Simulation summary

Task: estimate the PBEsol result for Sc2InAl3N6 (P31m).
Answer: hole mass (harmonic mean over directions) 3.247 m_e and energy of mixing from InAlN2 and ScAlN2 in the P3m1 structure 3.096 meV/atom

Task: estimate the PBEsol result for the (1 0 0) facet of In3P2Sb (I-4m2, tetragonal) (8.6 Å thick film).
Answer: mean distance to the nearest neighbour 2.579 Å, distance between the film's outermost nuclei 7.156 Å and shortest distance between two atoms 2.511 Å

When Li2GeO3 (Cmc21) is measured, the volume is 10.66 Å³/atom (diffraction).
Q: What does PBE give for Li2GeO3 (Cmc21, orthorhombic)?
A: The volume is 11.0 Å³/atom.

Measurements on BaF2 (Fm-3m) find a band gap of 10.5 eV.
Task: estimate the HSE06@PBE result for orthorhombic BaF2 (Pnma, orthorhombic).
Answer: calculated band gap 9.35 eV

Task: estimate the PBEsol result for Sc3BIn (R-3m, rhombohedral).
Answer: lattice constant a 6.561 Å and lattice constant c 8.027 Å

Q: What does r2SCAN give for the (1 1 1) facet of CeB6 (Pm-3m, cubic) (4.7 Å thick film) (remark: doubtful: it includes the strain energy of another functional's geometry)?
A: The surface energy is 1.61 J/m2.

Q: What does PW91 give for Al3Zr (Fmmm, orthorhombic)?
A: The density of states within about 0.4 eV of the Fermi level is 0.284 states/eV per atom.

Q: What does LAK give for the (0 1 0) facet of AlGaIn2As4 (Cm, monoclinic) (10.5 Å thick film)?
A: The ionization energy is 5.31 eV.